First-principles data

1. BaAs2Sb (C2/m): MACE-MPA-0 (machine-learned potential) lowest optical phonon at the zone centre (negative if imaginary) 27.89 cm⁻¹
2. CdIn4P4Se (R3m): GGA-PBEsol lowest optical phonon at the zone centre (negative if imaginary) 31.61 cm⁻¹
3. MoRu3Si4 (R3): HSE06 lowest optical phonon at the zone centre (negative if imaginary) 147.7 cm⁻¹
4. LiCo2P2 (I4/mmm): r²SCAN lowest optical phonon at the zone centre (negative if imaginary) 215.4 cm⁻¹
5. Cs3RbCu2P2 (Pm): GGA-PBEsol lowest optical phonon at the zone centre (negative if imaginary) 37.94 cm⁻¹
6. Al5P3BiSb (R3m), [1-100], [0001] shear strain component = +3.6%: r²SCAN lowest optical phonon at the zone centre (negative if imaginary) 35.18 cm⁻¹
7. ZrTiAg (I4mm), +2% uniaxial strain along [100]: EAM (force field) lowest optical phonon at the zone centre (negative if imaginary) 116.2 cm⁻¹
8. Zn2Cl3Br (Pmm2): LDA lowest optical phonon at the zone centre (negative if imaginary) 41.27 cm⁻¹
9. CdY2Ag (P4/mmm), under biaxial strain of +2.4% in the (001) plane, other dimensions fixed: MACE-MPA-0 (machine-learned potential) lowest optical phonon at the zone centre (negative if imaginary) 71.20 cm⁻¹
10. YAP (yttrium orthoaluminate), -1.2% [100] uniaxial strain: GGA-PBEsol lowest optical phonon at the zone centre (negative if imaginary) 126.9 cm⁻¹, mean electronic relative permittivity 4.167, long-wavelength refractive index (mean over directions) 2.041 [measured: unstrained YAlO3 (Pnma): refractive index 1.95 (298 K, Ce-activated); unstrained YAlO3 (orthorhombic distorted perovskite (Pbnm), Pnma): electronic permittivity 3.677 (single crystal, along a, 300 K, spectroscopic ellipsometry)]
11. Ti2Rh (I4/mmm), under biaxial strain of +1% in the (100) plane, other dimensions fixed: HSE06 lowest optical phonon at the zone centre (negative if imaginary) 168.8 cm⁻¹
12. Bi2Ti4O11 (C2/m), +0.5% uniaxial strain along [010]: HSE06 lowest optical phonon at the zone centre (negative if imaginary) -67.08 cm⁻¹